Computed values

Hf2ZrSiO8 (Amm2) was studied in DFT (PBEsol), where its average volume per atom equals 11 Å³ per atom.
Within GFN1-xTB (tight binding), CSi5 (P-6m2) is found to have an average volume per atom of 18 Å³ per atom.
Within DFT (PBEsol), alpha-lead orthovanadate (C2) is found to have an average volume per atom of 15 Å³ per atom. Measurements on Pb3V2O8 (R-3m) find a volume of 16.27 Å³/atom (diffraction).
willemite-II silicon nitride (under 15 GPa) was studied in GFN1-xTB (tight binding), where its average volume per atom equals 10 Å³ per atom. As measured, Si3N4 (P63/m) at ambient pressure has a volume of 10.40 Å³/atom (295 K, diffraction).
Within MACE-MPA-0 (machine-learned potential), Nb5Cu4Si4 (I4/m) is found to have an average volume per atom of 14 Å³ per atom. Experimentally, it has a volume of 14.38 Å³/atom (diffraction).
Within DFT (PBE), titanium dioxide-B (under 2 GPa) is found to have an average volume per atom of 12 Å³ per atom. As measured, TiO2 (P42/mnm) at ambient pressure has a volume of 10.41 Å³/atom (diffraction).
NbMoTiVSi4 (Pmm2) (ε_biax = +1.2% in the (010) plane) was studied in DFT (PBEsol), where its average volume per atom equals 15 Å³ per atom.
Within PET-MAD-S 1.6 (machine-learned potential), Hf2Nb2Mo2C5 (Cm) (ε_biax = +1.6% in the (001) plane) is found to have an average volume per atom of 13 Å³ per atom.